First-principles data

ScTiRh (space group P4/nmm, tetragonal); r2SCAN meta-GGA; heat of formation: -0.65 eV per atom
B4Al2PSb5 (space group P3m1, trigonal); DFT (PBEsol); heat of formation: 0.24 eV per atom
ZrMoNbN3 (space group P3m1); optB88-vdW (remark: doubtful: it includes the strain energy of another functional's geometry); heat of formation: -1.12 eV per atom
SnPtO4 (space group I41md, tetragonal); r²SCAN+rVV10; heat of formation: -1.29 eV per atom
TiInSb (space group P4/nmm, tetragonal); r²SCAN+SOC; heat of formation: -0.22 eV per atom
Al2In2BiAsSb2 (space group Fmm2); TPSS (remark: doubtful: it includes the strain energy of another functional's geometry); heat of formation: -0.08 eV per atom
Lu2CN2O2 (space group P63/mmc, hexagonal); r2SCAN meta-GGA; heat of formation: -2.41 eV per atom
V4Ga2CN (space group P-3m1, trigonal); optB88-vdW (remark: doubtful: it includes the strain energy of another functional's geometry); heat of formation: -0.71 eV per atom
InYTe2 (space group R3m, rhombohedral); DFT-LDA (remark: doubtful: it includes the strain energy of another functional's geometry); heat of formation: -0.90 eV per atom
Sc3GeS2 (space group P-3m1); r²SCAN+D3(BJ)-ATM+SOC; heat of formation: -1.81 eV per atom
In4GaN2Sb3 (space group R3m); HSE06 hybrid DFT; heat of formation: 0.23 eV per atom
RbAuTeSe2 (space group C2/c, monoclinic); PET-OMat-S (machine-learned potential); heat of formation: -0.48 eV per atom
Pd8Zn (space group I4/mmm, tetragonal); DFT (PBEsol); heat of formation: -0.16 eV per atom
BaZrO3 (space group P63/mmc, hexagonal); DFT (PBEsol); heat of formation: -3.32 eV per atom [observed: BaZrO3 (Pm-3m): formation enthalpy -1779.4 kJ/mol]
Na2LiMoF6 (space group Fm-3m, cubic); MS0; heat of formation: -2.61 eV per atom
GeS2 (space group Fdd2, orthorhombic); rSCAN (remark: doubtful: it includes the strain energy of another functional's geometry); heat of formation: -0.41 eV per atom [observed: GeS2 (P21/c): formation enthalpy -125 kJ/mol (at 298 K, by fluorine bomb calorimetry)]
Zr8Fe3Ni (space group P422, tetragonal); AM05 (remark: doubtful: it includes the strain energy of another functional's geometry); heat of formation: -0.20 eV per atom
BeCd3S4 (space group P-43m, cubic); WC (remark: doubtful: it includes the strain energy of another functional's geometry); heat of formation: -0.71 eV per atom
Pb3Cd2SeTe4 (space group R-3m, rhombohedral); DFT (PBEsol); heat of formation: -0.36 eV per atom
La2Rh3Au (space group R-3m, rhombohedral); r2SCAN meta-GGA; heat of formation: -0.72 eV per atom
CdMg4SSe4 (space group I-4m2); HSE06 hybrid DFT; heat of formation: -1.31 eV per atom
CsLaSTe (space group R3m); WC; heat of formation: -1.78 eV per atom
Zn2Cd2SeS2Te (space group Cm, monoclinic); PET-OMat-S (machine-learned potential); heat of formation: -0.61 eV per atom
Pt2B (space group P63/mmc, hexagonal); RPA@r²SCAN; heat of formation: -0.15 eV per atom